- CaFeOS [Cmc21]: MACE-MPA-0 (machine-learned potential) (remark: doubtful: it relaxed to a cell whose proportions differ from the given one's by over 8%) volume 18 Å³/atom; vs experiment: CaFeOS (P63mc): volume 17.29 Å³/atom (293 K, diffraction)
- AgLaOSe [P4/nmm], uniaxially strained by -2% along [001]: PBEsol volume 19 Å³/atom
- bcc vanadium: PET-OMAD-S (machine-learned potential) volume 13 Å³/atom; vs experiment: volume 13.78 Å³/atom (diffraction)
- Al₅AsGaP₅ [Cm], under 1 GPa: PBEsol volume 21 Å³/atom
- GePdY₂ [Amm2]: OFR2 volume 22 Å³/atom
- C₂Ti₃ [P3̄m1]: PET-MAD-S 1.6 (machine-learned potential) volume 12 Å³/atom
- Ir₂Nb [I4/mmm]: vdW-DF3-opt1 volume 16 Å³/atom
- TaSe₂ (tantalum diselenide) [R3̄m], +2% equibiaxial strain in (0001): optB88-vdW volume 24 Å³/atom; vs experiment: unstrained TaSe2 (P63/mmc): volume 21.67 Å³/atom (diffraction)